DFT results

With GGA-PBEsol, we obtain for ordered PbZr₀.₅Ti₀.₅O₃ in #25 a relative permittivity εr (electronic contribution, averaged over directions) of 6.536, a directionally averaged long-wavelength refractive index of 2.557 and a minimum optical phonon frequency ω_min at the Γ point (imaginary modes negative) of 15.45 cm^-1. In experiments on PbZr0.5Ti0.5O3 (alloy, P4mm), the refractive index is 2.54 (film, ellipsometry at 633 nm). In experiments on PbZr0.5Ti0.5O3 (perovskite, P4mm), the electronic permittivity is 5.64 (film, spectroscopic ellipsometry).
With GGA-PBE, we obtain for a sheet of ZrSnS2Se2 an average nearest-neighbour interatomic distance of 2.633 Å, an out-of-plane distance between the outermost atoms of 3.303 Å, an a-axis lattice constant of 3.696 Å, a lattice constant b of 6.614 Å and an average distance from the Zr site to its 6 nearest neighbors of 2.667 Å.
Calculations on B2NP in P-6m2 (at 6 GPa) with rSCAN yield a harmonic average of the effective mass of holes over crystal directions of 0.107 m_0.
Calculations on BaCeO₂F₂ in #160 ((10-10) in-plane biaxial strain of -0.5%) with GGA-PBE (remark: doubtful) yield a harmonic average of the effective mass of holes over crystal directions of 9.033 m_0.
Calculations on Co (cobalt) in #225 with EAM (force field) yield a VRH shear modulus G of 59.93 GPa, a VRH Young's modulus of 161.5 GPa, an elastic modulus C11 of 213.5 GPa, an elastic modulus C12 of 157.5 GPa, an elastic modulus C44 of 99.09 GPa and a Poisson's ratio (Hill) of 0.347. As measured, Co (Fm-3m) has a Young's modulus of 199.7 GPa (β (fcc), 298 K), a C11 of 225 GPa (298 K), a C12 of 160 GPa (298 K), a C44 of 92 GPa (298 K) and a Poisson's ratio of 0.337 (β (fcc), 298 K). As measured, Co (P63/mmc) has a shear modulus of 77.47 GPa (polycrystal, averaged literature data, extrapolated to 0 K with empirical linear temperature law).
Calculations on Sc3InN4 in Pm-3m with WC yield a calculated Eg of 0.4 eV.
With GGA-PBE, we obtain for RbKMnF₄ in #107 ((100) in-plane biaxial strain of +1.5%) a unit-cell parameter c of 13.92 Å, a density ρ of 3.298 g/cm^3, an average nearest-neighbour interatomic distance of 2.328 Å, a shortest F–X distance (X in the first shell) of 2.124 Å, a first-shell F bond distance (max.) of 2.176 Å and a relative change in the (100) interplanar spacing of -0.948 %.
Calculations on SrPbZrTiO6 in Pmm2 with GGA-PBE yield a harmonic average of the effective mass of holes over crystal directions of 0.585 m_0.